DFT results

DFT-PBE run on rock-salt LaTe (Fm-3m) finished: V/N = 34 Å3/atom; vs lab value: volume 33.32 Å³/atom (diffraction)